DFT results

Task: estimate the GGA-PBE result for CaCdF4 (space group P4/mmm).
Answer: computed band gap E$_g$ 4.09 eV

Q: What does HSE give for rock-salt SrS (1 1 0) (12.8 Å thin film)?
A: The computed band gap E$_g$ is 3.02 eV.
As measured, bulk SrS (Fm-3m) has a band gap of 4.32 eV (an indirect gap, at an unstated temperature).

Task: estimate the GGA-PBE result for PbGeCSi (11$\bar{2}$0) (space group R3m) (3.9 Å thin film).
Answer: computed band gap E$_g$ 0.82 eV

Q: What does GGA-PBE give for cubic CsO$_4$Cl (remark: doubtful: the cell's symmetry or starting geometry may have kept it from a lower structure)?
A: The computed band gap E$_g$ is 5.33 eV.

Q: What does HSE06@PBE give for a (11-20) film of In$_2$GaAs$_3$ (roughly 11 Å in thickness, a {110} face of the cubic parent, outermost arsenic substituted with antimony)?
A: The computed band gap E$_g$ is 1.10 eV.

Q: What does RPBE+D3 give for ordered In$_{0.25}$Ga$_{0.75}$Se$_{0.25}$S$_{0.75}$ (space group P3m1)?
A: The computed band gap E$_g$ is 1.24 eV.

Q: What does GGA-PBE give for ordered Sn$_{0.5}$Si$_{0.125}$Ge$_{0.375}$O$_2$ (space group Imm2)?
A: The computed band gap E$_g$ is 0.99 eV.

Q: What does HSE06@PBE give for AlIn$_2$Ga$_9$N$_{12}$ (space group Cm)?
A: The computed band gap E$_g$ is 2.75 eV.